When the Cd$_{\mathrm{Tl}}$ defect in potassium thallium tantalum selenide KTl$_2$TaSe$_4$ (I$\bar{4}$2m) (12.5% Cd) is calculated with mBEEF (remark: doubtful), the theoretical max. energy gap near E$_F$ is 1.149 eV. We ran DFT (LDA) on Ti3Cu (P4/mmm) and found that its theoretical band-gap energy is 0.00 eV. We ran DFT-r2SCAN on the (11-20) surface of Ca2LaZn2Ga2 (R-3m) (6.6 Å film) and found that its γ$_{surf}$ is 1.02 J/m^2. Measurements on CaTiO3 (Pnma) find a volume of 11.17 Å³/atom (diffraction). When the calcium titanium oxide CaTiO$_3$ (R$\bar{3}$) is calculated with r2SCAN+rVV10, the average volume per atom is 12.0 Å³/atom. We ran BLYP on the (010) facet of vanadium molybdenum oxide VMoO$_5$ (Cm) (3.7 Å film) (remark: doubtful: it includes the strain energy of another functional's geometry) and found that its γ$_{surf}$ is 0.01 J/m^2. We ran DFT-PBEsol on the Si$_{\mathrm{Al}}$ defect in barium aluminum titanium oxide BaAl$_2$Ti$_2$O$_8$ (P$\bar{3}$) (1 in 4) and found that its M$_{tot}$ per cell is 1 Bohr magnetons and its largest atomic spin magnetic moment is 0.472 Bohr magnetons. We ran PBEsol+DMFT on the neutral Va$_{\mathrm{Al}}$ defect in Co$_7$Al intermetallic (Fm$\bar{3}$m) (32-atom cell) and found that its max. long-lived d moment (PM state) is 0.847 Bohr magnetons and its largest instantaneous d-electron local moment is 1.636 Bohr magnetons. We ran PET-OMat-S (machine-learned potential) on the neutral Va$_{\mathrm{Cu}}$ defect (site 1 of 5) in AgCu$_7$ intermetallic (P2/m) (32-atom cell, Cu-rich) and found that its defect formation energy is 1.15 eV.